Computed values

[r2SCAN+rVV10] In2 O6 Sn1 Zn1 (space group #146): shear modulus = 64 GPa, Young's modulus = 171 GPa
[r2SCAN+rVV10] ordered GeSe₀.₈S₀.₂ (space group #160): total magnetic moment per atom = 0.00 μB/atom
[PBEsol] ScNi2Ge3 (space group I4/mmm): shear modulus = 54 GPa, Young's modulus = 142 GPa
[r²SCAN] Ag1 As1 F6 (space group #225): shear modulus = 6 GPa, Young's modulus = 16 GPa
[r²SCAN] Hf1 Na1 O4 Sc1 (space group #26): bulk modulus B_0 = 127 GPa
[r²SCAN] Ba1 Be2 P2 (space group #139): shear modulus = 50 GPa, Young's modulus = 123 GPa
[PBEsol against the same mixture relaxed again] O6 Si2 Zr1 (space group #15), compare: mixture: formation energy with respect to competing phases (PBEsol) = 56 meV atom⁻¹
[r²SCAN] Hg1 Li2 Se4 Sn1 (space group #121): cell volume per atom = 26.2 A^3/atom
[r²SCAN] Ru2 Ta1 Ti1 (space group #225), (221) facet: surface energy per unit area = 2.57 J m-2
[r²SCAN] Al1 H6 Li1 Mg1 (space group #150): crystal density = 1.35 g/cc, decomposition energy (negative if stable) = -12 meV atom⁻¹, cohesive energy = 2.57 eV per atom
[r²SCAN] Ge1 La2 Ni2 (space group #71), (001) facet, no spin: surface energy per unit area = 0.89 J m-2
[r2SCAN+DMFT at 600 K with a fixed double counting, paramagnetic] Ir5 Mn3 (space group #65): DMFT gap in the paramagnetic phase = 0.0 eV, maximum instantaneous local moment along a single axis (DMFT) = 3.07 μ_B, largest PM-state long-lived site magnetic moment along one axis calculated with DMFT = 2.60 μ_B
[r²SCAN] La3Ga5TaO14 (space group P321): formation enthalpy = -2.74 eV per atom
[r²SCAN] ZrZn2Sn (space group P4/mmm): calculated VBM–CBM gap = 0.00 eV
[HSE06] cobalt blue (CoAl₂O₄): calculated smallest direct gap = 5.20 eV, crystal density = 4.43 g/cc, decomposition energy (negative if stable) = -60 meV atom⁻¹; vs measured: density = 4370 kg/m³ (291 K); CoAl2O4 (Fd-3m): band gap = 3.9 eV (powder, nanostructure, diffuse reflectance)
[r2SCAN+U] Ba1 Gd2 Ni1 O5 (space group #71): largest local moment = 6.86 μ_B, magnetic polarization J = 0.00 T, energetic preference for ferromagnetism over the lowest-lying alternative ordering = -22 meV per magnetic atom